First-principles data

Calculations on BaGa2Se4 [Cccm, #66] (temperature: 300) with Boltzmann equation in the hybrid HSE06 yield an orientationally averaged κ_ph at room temperature from the BTE with HSE06 force constants of 2.06 W/m·K, a lattice contribution to the thermal conductivity at room temperature, minimized over direction (Boltzmann equation, HSE06 hybrid functional) of 1.18 W/m·K, a HSE06 Boltzmann-transport lattice thermal conductivity anisotropy (highest/lowest direction) at room temperature of 3.17, a mean frequency-normalised phonon linewidth at room temperature from HSE06 Boltzmann transport of 1.79 % and a coherence (tunnelling) conductivity normalised to total κ_L at room temperature (HSE06 + BTE) of 4.78 %.

With Boltzmann equation in the hybrid HSE06, we obtain for Sr2FeUO6 [P2_1/c, #14] (temperature: 300) (remark: without scattering by spins, k-mesh untested) an orientationally averaged κ_ph at room temperature from the BTE with HSE06 force constants of 3.15 W/m·K, a lattice contribution to the thermal conductivity at room temperature, minimized over direction (Boltzmann equation, HSE06 hybrid functional) of 3.00 W/m·K and a HSE06 Boltzmann-transport lattice thermal conductivity anisotropy (highest/lowest direction) at room temperature of 1.11.

With Boltzmann equation in the hybrid HSE06, we obtain for Mg2ZnAs2 [P3m1, #156] (temperature: 300) an orientationally averaged κ_ph at room temperature from the BTE with HSE06 force constants of 1.73 W/m·K, a lattice contribution to the thermal conductivity at room temperature, minimized over direction (Boltzmann equation, HSE06 hybrid functional) of 1.23 W/m·K, a HSE06 Boltzmann-transport lattice thermal conductivity anisotropy (highest/lowest direction) at room temperature of 1.62, a mean frequency-normalised phonon linewidth at room temperature from HSE06 Boltzmann transport of 4.34 % and a coherence (tunnelling) conductivity normalised to total κ_L at room temperature (HSE06 + BTE) of 12.83 %.

Calculations on Cu2HgSiSe3S [Cm, #8] (temperature: 300) with Boltzmann equation in the hybrid HSE06 yield an orientationally averaged κ_ph at room temperature from the BTE with HSE06 force constants of 1.44 W/m·K, a lattice contribution to the thermal conductivity at room temperature, minimized over direction (Boltzmann equation, HSE06 hybrid functional) of 1.24 W/m·K, a HSE06 Boltzmann-transport lattice thermal conductivity anisotropy (highest/lowest direction) at room temperature of 1.26, a mean frequency-normalised phonon linewidth at room temperature from HSE06 Boltzmann transport of 4.34 % and a coherence (tunnelling) conductivity normalised to total κ_L at room temperature (HSE06 + BTE) of 7.08 %.

With Boltzmann equation in the hybrid HSE06, we obtain for Ag2ZnSiS4 [Pc] (temperature: 300) an orientationally averaged κ_ph at room temperature from the BTE with HSE06 force constants of 0.809 W/m·K, a lattice contribution to the thermal conductivity at room temperature, minimized over direction (Boltzmann equation, HSE06 hybrid functional) of 0.75 W/m·K, a HSE06 Boltzmann-transport lattice thermal conductivity anisotropy (highest/lowest direction) at room temperature of 1.15, a mean frequency-normalised phonon linewidth at room temperature from HSE06 Boltzmann transport of 4.17 % and a coherence (tunnelling) conductivity normalised to total κ_L at room temperature (HSE06 + BTE) of 15.04 %.

With Boltzmann equation in the hybrid HSE06, we obtain for Ag2MgGeO4 [I-4, #82] (temperature: 300) an orientationally averaged κ_ph at room temperature from the BTE with HSE06 force constants of 1.02 W/m·K, a lattice contribution to the thermal conductivity at room temperature, minimized over direction (Boltzmann equation, HSE06 hybrid functional) of 0.90 W/m·K, a HSE06 Boltzmann-transport lattice thermal conductivity anisotropy (highest/lowest direction) at room temperature of 1.19, a mean frequency-normalised phonon linewidth at room temperature from HSE06 Boltzmann transport of 6.80 % and a coherence (tunnelling) conductivity normalised to total κ_L at room temperature (HSE06 + BTE) of 30.00 %.

Calculations on Hg2CdSe3 [Imm2, #44] (temperature: 300) with Boltzmann equation in the hybrid HSE06 yield an orientationally averaged κ_ph at room temperature from the BTE with HSE06 force constants of 1.09 W/m·K, a lattice contribution to the thermal conductivity at room temperature, minimized over direction (Boltzmann equation, HSE06 hybrid functional) of 1.03 W/m·K, a HSE06 Boltzmann-transport lattice thermal conductivity anisotropy (highest/lowest direction) at room temperature of 1.12, a mean frequency-normalised phonon linewidth at room temperature from HSE06 Boltzmann transport of 4.50 % and a coherence (tunnelling) conductivity normalised to total κ_L at room temperature (HSE06 + BTE) of 7.00 %.

Calculations on ZnGaAsS [R3m, #160] (temperature: 300) with Boltzmann equation in the hybrid HSE06 yield an orientationally averaged κ_ph at room temperature from the BTE with HSE06 force constants of 19.91 W/m·K, a lattice contribution to the thermal conductivity at room temperature, minimized over direction (Boltzmann equation, HSE06 hybrid functional) of 19.62 W/m·K, a HSE06 Boltzmann-transport lattice thermal conductivity anisotropy (highest/lowest direction) at room temperature of 1.02, a mean frequency-normalised phonon linewidth at room temperature from HSE06 Boltzmann transport of 1.42 % and a coherence (tunnelling) conductivity normalised to total κ_L at room temperature (HSE06 + BTE) of 0.51 %.

With Boltzmann equation in the hybrid HSE06, we obtain for AgGa3As2Se2 [P-4m2, #115] (temperature: 300) an orientationally averaged κ_ph at room temperature from the BTE with HSE06 force constants of 3.19 W/m·K, a lattice contribution to the thermal conductivity at room temperature, minimized over direction (Boltzmann equation, HSE06 hybrid functional) of 1.59 W/m·K, a HSE06 Boltzmann-transport lattice thermal conductivity anisotropy (highest/lowest direction) at room temperature of 2.51, a mean frequency-normalised phonon linewidth at room temperature from HSE06 Boltzmann transport of 2.39 % and a coherence (tunnelling) conductivity normalised to total κ_L at room temperature (HSE06 + BTE) of 3.29 %.

With Boltzmann equation in the hybrid HSE06, we obtain for ordered In0.75Al0.25P [P-43m, #215] (temperature: 300, grain: 2) an orientationally averaged κ_ph at room temperature from the BTE with HSE06 force constants of 40.85 W/m·K, a lattice contribution to the thermal conductivity at room temperature, minimized over direction (Boltzmann equation, HSE06 hybrid functional) of 40.85 W/m·K, a HSE06 Boltzmann-transport lattice thermal conductivity anisotropy (highest/lowest direction) at room temperature of 1.00, a mean frequency-normalised phonon linewidth at room temperature from HSE06 Boltzmann transport of 0.50 %, a coherence (tunnelling) conductivity normalised to total κ_L at room temperature (HSE06 + BTE) of 0.42 % and a mean LTC in 2 nm grains at room temperature from Boltzmann transport calculations with the HSE06 hybrid functional of 0.652 W/m·K.

With Boltzmann equation in the hybrid HSE06, we obtain for ZnInGaO4 [R3m, #160] (temperature: 300) an orientationally averaged κ_ph at room temperature from the BTE with HSE06 force constants of 22.73 W/m·K, a lattice contribution to the thermal conductivity at room temperature, minimized over direction (Boltzmann equation, HSE06 hybrid functional) of 17.53 W/m·K, a HSE06 Boltzmann-transport lattice thermal conductivity anisotropy (highest/lowest direction) at room temperature of 1.44, a mean frequency-normalised phonon linewidth at room temperature from HSE06 Boltzmann transport of 1.40 % and a coherence (tunnelling) conductivity normalised to total κ_L at room temperature (HSE06 + BTE) of 1.00 %.

Measurements on ZnAs (Pbca) find a thermal conductivity of 2 W/(m K) (295 K, total conductivity measured at 2-400 K). Calculations on ZnAs [Pbca] (temperature: 300) with Boltzmann equation in the hybrid HSE06 yield an orientationally averaged κ_ph at room temperature from the BTE with HSE06 force constants of 3.12 W/m·K, a lattice contribution to the thermal conductivity at room temperature, minimized over direction (Boltzmann equation, HSE06 hybrid functional) of 2.72 W/m·K, a HSE06 Boltzmann-transport lattice thermal conductivity anisotropy (highest/lowest direction) at room temperature of 1.24, a mean frequency-normalised phonon linewidth at room temperature from HSE06 Boltzmann transport of 3.67 % and a coherence (tunnelling) conductivity normalised to total κ_L at room temperature (HSE06 + BTE) of 6.59 %.

With Boltzmann equation in the hybrid HSE06, we obtain for FeAs4 [P2_1/c, #14] (temperature: 300) an orientationally averaged κ_ph at room temperature from the BTE with HSE06 force constants of 14.42 W/m·K, a lattice contribution to the thermal conductivity at room temperature, minimized over direction (Boltzmann equation, HSE06 hybrid functional) of 13.31 W/m·K, a HSE06 Boltzmann-transport lattice thermal conductivity anisotropy (highest/lowest direction) at room temperature of 1.17, a mean frequency-normalised phonon linewidth at room temperature from HSE06 Boltzmann transport of 0.34 % and a coherence (tunnelling) conductivity normalised to total κ_L at room temperature (HSE06 + BTE) of 2.06 %.

Experiment gives CuInTe2 (I-42d) a thermal conductivity of 5.9 W/(m K) (300 K, less the electrons' part, lattice part). Calculations on CuInTe2 [I-42d, #122] (temperature: 300) with Boltzmann equation in the hybrid HSE06 yield an orientationally averaged κ_ph at room temperature from the BTE with HSE06 force constants of 6.85 W/m·K, a lattice contribution to the thermal conductivity at room temperature, minimized over direction (Boltzmann equation, HSE06 hybrid functional) of 6.78 W/m·K, a HSE06 Boltzmann-transport lattice thermal conductivity anisotropy (highest/lowest direction) at room temperature of 1.03 and a mean frequency-normalised phonon linewidth at room temperature from HSE06 Boltzmann transport of 1.43 %.

Calculations on Mg3SeS2 [P-3m1] (temperature: 300) with Boltzmann equation in the hybrid HSE06 yield an orientationally averaged κ_ph at room temperature from the BTE with HSE06 force constants of 5.12 W/m·K, a lattice contribution to the thermal conductivity at room temperature, minimized over direction (Boltzmann equation, HSE06 hybrid functional) of 4.69 W/m·K, a HSE06 Boltzmann-transport lattice thermal conductivity anisotropy (highest/lowest direction) at room temperature of 1.14, a mean relative phonon linewidth at room temperature (HSE06) of 2.1 % and a coherence (tunnelling) conductivity normalised to total κ_L at room temperature (HSE06 + BTE) of 6.07 %.

With Boltzmann equation in the hybrid HSE06, we obtain for ScInS3 [R3c, #161] (temperature: 300) an orientationally averaged κ_ph at room temperature from the BTE with HSE06 force constants of 2.95 W/m·K, a phonon thermal conductivity κ_ph at room temperature in the direction of poorest heat conduction, calculated with HSE06 of 2.69 W/m·K, a HSE06 Boltzmann-transport lattice thermal conductivity anisotropy (highest/lowest direction) at room temperature of 1.29, a mean frequency-normalised phonon linewidth at room temperature from HSE06 Boltzmann transport of 3.19 % and a coherence (tunnelling) conductivity normalised to total κ_L at room temperature (HSE06 + BTE) of 12.10 %.